DFT results

Pt4Pd3In (No. 139) by BEEF-vdW -> electronic density of states near the Fermi level (within about 0.2 eV) 1.336 states/eV per atom
delta-AuSn (P63/mmc) by r2SCAN -> unit-cell edge length a 4.354 Å, c-axis length 5.601 Å, mass density 11.40 g/cm^3, nearest-neighbor distance averaged over all atoms 2.839 Å, average nearest-neighbor distance around Au (CN = 8) 2.858 Å [observed: a = 4.323, c = 5.517 Å (δ), density 11.6 g/cm³ (NiAs type)]
HfMn2O6 (No. 162) by PBEsol+DMFT (remark: not the ground state) -> calculated E_gap 2.16 eV
galena (PbS) (Fm-3m), +0.5% uniaxial strain along [110] by optB88-vdW (remark: without LO-TO splitting) -> highest Γ-point phonon frequency 42 cm^-1 [observed: unstrained PbS (Fm-3m): highest zone-centre phonon 65.04 cm⁻¹ (300 K, zone-centre TO phonon)]
BaNi3Cu2 (P6/mmm) by MACE-MPA-0 (machine-learned potential) (remark: without LO-TO splitting) -> highest Γ-point phonon frequency 227 cm^-1
ordered Hg0.25Zn0.75S0.75Te0.25 (No. 160), +1.6% uniaxial strain along [1-100], other dimensions held by r2SCAN (remark: without LO-TO splitting) -> highest Γ-point phonon frequency 322 cm^-1
BaZnGa3 (No. 107) by PBEsol -> electronic density of states near the Fermi level (within about 0.2 eV) 0.383 states/eV per atom, Hill-averaged shear modulus GH 35.24 GPa, isotropic Young's modulus in the Voigt–Reuss–Hill (VRH) scheme 86.94 GPa, C11 91.93 GPa, C12 26.52 GPa, C13 40.90 GPa
hcp Hf (P63/mmc) by HSEsol (remark: without LO-TO splitting) -> highest Γ-point phonon frequency 96 cm^-1
RbFeS2 (No. 15) by r2SCAN -> formation energy from the elements -1.08 eV per atom
Zn2ZrO4 (No. 74) by PBEsol -> vt (polycrystal) 3.112 km/s, θD^el 457.0 K
HfPtSe3Te (P3m1), -0.75% biaxial strain in the (0001) plane by HSEsol -> calculated E_gap 0.34 eV
ordered Zn0.25Cd0.25Hg0.5Se0.25S0.5Te0.25 (No. 6) by r2SCAN -> formation energy from the elements -0.46 eV per atom